compound, space group, system, expt., method, remark, result
Re3Si4 (rhenium silicide), "I4/mmm, no. 139", at 4 GPa, -, DFT-PBEsol, -, density of states within about 0.2 eV of the Fermi level 0.386 states/eV per atom
MgBeGe2As4, "I-4, no. 82", on the lattice of MgBeSi2As4, -, DFT (LDA), -, calculated band gap 0.6 eV
Ag2CO3, P21/m, -1.5% biaxial strain in the (010) plane, -, DFT-HSE06, doubtful: it relaxed to a cell whose proportions differ from the given one's by over 8%, "calculated smallest direct gap 2.754 eV; energy relative to the unstrained cell 1.211 meV/atom; mean in-plane stress, positive in tension -0.980 GPa"
intermetallic TaNb3, "P4/nmm, no. 129", -, -, DFT-HSE06, -, volume 18 Å³/atom
ThSiSe, "I4/mmm, no. 139", -, -, DFT-r2SCAN, -, density of states within about 0.4 eV of the Fermi level 0.174 states/eV per atom
intermetallic RhAl3, "P6_3/mmc, no. 194", -, -, MS-B86bl, doubtful: it includes the strain energy of another functional's geometry, energy of formation -0.7 eV/atom
In2WO6 (indium tungsten oxide), "P-31m, no. 162", -, -, DFT-PBEsol, -, mean electronic relative permittivity 6.131; long-wavelength refractive index (mean over directions) 2.476; birefringence (extraordinary less ordinary index) 0.081
L12 ZrAl3, "Pm-3m, no. 221", -, "ZrAl3 (D023 tetragonal (tI16), I4/mmm): formation enthalpy -206.4 kJ/mol (298 K, solution calorimetry in liquid Al)", PET-OMat-S (machine-learned potential), -, energy of formation -0.5 eV/atom
InGaV2As4 (indium gallium vanadium arsenide), "Amm2, no. 38", -, -, MACE-MPA-0 (machine-learned potential), -, energy of formation 0.0 eV/atom
α-TeO2, "P4_12_12, no. 92", -1.2% uniaxial strain along [100], "unstrained TeO2 (α, P41212): optical gap 3.75 eV", DFT-PBEsol, -, calculated band gap 2.9 eV
In2BN2P, "Imm2, no. 44", -, -, DFT-r2SCAN, -, volume 14 Å³/atom
RbLi2InBr4Cl2, "P-1, no. 2", -, -, HLE16, -, mean electronic relative permittivity 2.387; long-wavelength refractive index (mean over directions) 1.545
HfNi2P2 (hafnium nickel phosphide), "P-3m1, no. 164", -, -, DFT-r2SCAN, -, "Drude plasma energy (mean over directions) 5.393 eV; Drude plasma energy (in the basal plane) 5.256 eV; Drude plasma energy (along c) 5.656 eV; resistivity times mean free path, ρλ (mean over directions) 8.193 10⁻¹⁶ Ω m²; resistivity times mean free path, ρλ (in the basal plane) 8.572 10⁻¹⁶ Ω m²; resistivity times mean free path, ρλ (along c) 7.527 10⁻¹⁶ Ω m²"
CuPO4, "I-4, no. 82", on the lattice of CuAsO4, -, WC, -, calculated band gap 0.3 eV
RaAu2I6 (radium gold iodide), "I4/mmm, no. 139", -, -, HSEsol, doubtful: the cell's symmetry or starting geometry may have kept it from a lower structure, volume 37 Å³/atom
MgZnZr2Rh2, Imma, -, -, DFT (LDA), doubtful: it includes the strain energy of another functional's geometry, energy of mixing from MgZrRh and ZnZrRh in the P4/nmm structure 2.064 meV/atom